When unstrained Sn (I41/amd) is measured, the volume is 27.05 Å³/atom (diffraction). Calculations on Sn [P4/nmm] (under uniaxial strain of -2% in the [001] direction) with LAK yield a volume of 31 Å3/atom. With DFT-PBEsol, we obtain for Ti3V2N5 [R-3m] (at 15 GPa) a volume of 9 Å3/atom. With PET-OMat-S (machine-learned potential), we obtain for SnGeSiN4 [Pm] (+5.4% shear strain between [010] and [001]) a strain energy of 5.318 meV/atom and a shear stress of 2.533 GPa. Calculations on tantalum nickel silicide (TaNiSi) [F-43m] with SevenNet-0 (machine-learned potential) yield a K0 of 159 GPa. With SCAN, we obtain for Zn3B2Ge3C2 [P-6m2] a DOS near EF (about ±0.2 eV) of 0.184 states/eV per atom. With DFT-PBEsol, we obtain for Ge6Si5C [P3m1] (at a pressure of 20 GPa) a unit cell dimension a of 3.571 Å, a lattice constant c of 18.19 Å, a crystallographic density Dx of 4.861 g/cm3, a mean NN distance of 2.182 Å, a d_min(Si–first shell) of 2.096 Å and a longest Si bond length in the first coordination shell of 2.277 Å. Calculations on CsCl-type HgMn [Pm-3m] (under uniaxial strain of -0.5% in the [001] direction) with DFT-PBEsol yield a crystallographic density Dx of 12.55 g/cm3, a mean NN distance of 2.800 Å, a d_min(Mn–first shell) of 2.800 Å, a longest Mn bond length in the first coordination shell of 2.800 Å and a ⟨ε⊥⟩ of 0.256 %. With DFT-PBE, we obtain for ordered CdSe0.5Te0.5 [R3m] a GH of 13.98 GPa, a Hill Young's modulus EH of 37.48 GPa, an elastic stiffness c11 of 61.35 GPa, an elastic stiffness c12 of 29.18 GPa and an elastic stiffness c13 of 26.10 GPa. In the lab, W2C (Pbcn) shows a = 4.719, b = 6.017, c = 5.181 Å (single crystal, single-crystal X-ray diffraction, on the paper's own axes). In the lab, unstrained W2C (phase not stated) shows a density of 17.15 g/cm³ (given as specific gravity). With DFT-PBE, we obtain for orthorhombic W2C ((001) in-plane biaxial strain of -1.6%) a unit cell dimension a of 4.674 Å, a unit cell dimension b of 6.005 Å, a lattice constant c of 5.303 Å, a crystallographic density Dx of 16.94 g/cm3, a mean NN distance of 2.099 Å and a d_min(C–first shell) of 2.099 Å. Calculations on W3MoO12 [I4mm] (at 6 GPa) with RPBE (remark: doubtful: the gap is so narrow that the bands may be inverted) yield a hole effective mass (harmonic mean over directions) of 1.642 m₀. In the lab, unstrained Ba2YGaTe5 (Cmc21) shows a band gap of 1.08 eV (powder, diffuse reflectance). Calculations on barium yttrium gallium telluride (Ba2YGaTe5) [Cmc21] ([001] axis strained by -3.6%, remaining dimensions unchanged) with HSE06@PBE yield a calculated bandgap energy of 0.9 eV. Calculations on In6TeO12 [R-3] with DFT-PBEsol yield a volume of 12 Å3/atom. With PET-OMAD-S (machine-learned potential), we obtain for Al7P4As3 [Cm] a lowest optical-branch frequency at the BZ center (negative for an imaginary mode) of 74.05 cm⁻¹. In experiments on BaTiO3 (tetragonal, P4mm), the smallest direct gap is 3.05 eV (single crystal, 298 K, from k^2 extrapolation, optical absorption edge). Calculations on rhombohedral BaTiO3 with rSCAN yield a calculated smallest valence-to-conduction band gap at the same k-point of 3.352 eV. With DFT-PBEsol, we obtain for a 2D sheet of Bi5SbTe9 (isotropic in-plane strain of +0.5%) an effective mass of electrons of 0.09 m₀. With SevenNet-l3i5 (machine-learned potential), we obtain for Mn4Te3Se [Pm-3m] (remark: not the ground state) an enthalpy of formation of -0.1 eV per atom.